First-principles data

formula; space group; case; method; result; measured
C2H3N5O2; P212121; -; optB86b-vdW; calculated minimum direct band gap 3.535 eV; -
orthorhombic ScAgHfSe4; Imma; -; HSE06; "calculated minimum direct band gap 1.121 eV; m_h* (harmonic average over directions) 0.320 m_0"; -
AgGaSe2; Ibam; -; r2SCANh; calculated minimum direct band gap 2.444 eV; AgGaSe2 (I-42d): band gap = 1.83 eV
rhombohedral Cs4CdSc2Cl12; R-3m; -; HSE06; calculated minimum direct band gap 5.024 eV; -
ZnGaAsS; R3m; -0.8% biaxial strain in the (0001) plane; HSE06; "calculated minimum direct band gap 1.843 eV; strain-induced change in total energy 1.415 meV atom⁻¹; mean in-plane stress (negative in compression) -1.332 GPa"; -
rhombohedral CS14; R-3m; at 2 gigapascals; TM; calculated minimum direct band gap 2.600 eV; -
cubic sodium antimony hexafluoride (NaSbF6); Fm-3m; -; HSE06; calculated minimum direct band gap 7.102 eV; -
SnHgSe2; -; 2D slab; HSE06@PBE; calculated minimum direct band gap 0.927 eV; -
tetragonal calcium wolframate (CaWO4); I41/a; -; LDA; calculated minimum direct band gap 3.961 eV; -
orthorhombic Cu2HgSnSe2S2; Fmm2; ε_biax = -0.8% in the (001) plane; HSE06; calculated minimum direct band gap 0.571 eV; -
tetragonal Cs2HAuI6; I4/mmm; -; r2SCAN; calculated minimum direct band gap 1.040 eV; -
monoclinic Sn2H2Cl4; P21/c; at 1.5 gigapascals; GLLB-SC; calculated minimum direct band gap 4.954 eV; -
SnSeTe; P1; on the lattice of GeSeTe; TASK; calculated minimum direct band gap 1.052 eV; -
monoclinic ordered MgSn0.5Ge0.5O3; C2/m; -; PBE0; calculated minimum direct band gap 4.997 eV; -
monoclinic SbAlCl6; C2/m; (010) plane strained biaxially by +1%, remaining dimensions unchanged; r2SCAN+D3(BJ); calculated minimum direct band gap 3.931 eV; -
monoclinic SiSSe; P21/c; +2% [001] uniaxial strain; rMS-RPBEl; calculated minimum direct band gap 3.315 eV; -
monoclinic ordered Cd0.6Zn0.4Se0.6Te0.4; Cm; -; PBE0; calculated minimum direct band gap 1.941 eV; -
cubic Rb2AgLaCl6; Fm-3m; -; HSE06@PBE; calculated minimum direct band gap 5.568 eV; -
monoclinic ordered Hf0.75Ti0.25S1.5Se0.5; C2/m; -; r2SCAN+rVV10; calculated minimum direct band gap 0.380 eV; -
tetragonal C8H32N4O16P4; I-4; at 1 gigapascals; PBEsol+D3; calculated minimum direct band gap 5.747 eV; -
triclinic C18H12N4; P-1; (001) plane strained biaxially by +3%, remaining dimensions unchanged; r2SCAN+D3(BJ); calculated minimum direct band gap 1.757 eV; -
monoclinic C3H6MoN2O6; P21/m; -; GW (G₀W₀@r2SCAN); calculated minimum direct band gap 5.537 eV; -
orthorhombic BaMg3O4; Cmmm; -; PBEsol; calculated minimum direct band gap 2.226 eV; -
trigonal carborundum (SiC); P3m1; (11-20) plane strained biaxially by +2%, remaining dimensions unchanged; evGW0@r2SCAN; calculated minimum direct band gap 3.937 eV; unstrained SiC (3C, F-43m): smallest direct gap = 6.0 eV (298 K)
monoclinic Sr4NbSb3O14; Cm; ε_biax = +2% in the (001) plane; HSE06; calculated minimum direct band gap 2.022 eV; -
Kr; Fm-3m; -; HSE12+SOC; "calculated minimum direct band gap 8.796 eV; median photon energy of the optical transitions 14.35 eV"; Kr (solid, Fm-3m): band gap = 11.7 eV
tetragonal ordered CdS0.8Se0.2; I4/m; -1% [001] uniaxial strain; HSE06; "calculated minimum direct band gap 1.367 eV; median photon energy of the optical transitions 5.388 eV"; -
cubic Na6PO5Br; F-43m; -; DD-RSH-CAM; calculated minimum direct band gap 6.307 eV; -
C7H7NO3S; P-1; at 4 GPa; r2SCAN+D3(BJ); calculated minimum direct band gap 1.794 eV; -
WO3; P21/c; -; r2SCAN; calculated minimum direct band gap 2.108 eV; WO3 (monoclinic, P21/c): band gap = 2.8 eV
Na6Si2O7; P2/c; -; GW (G₀W₀@r2SCAN); calculated minimum direct band gap 6.361 eV; -
monoclinic C6H18Si2Se; C2/c; -; PBE0; calculated minimum direct band gap 6.283 eV; -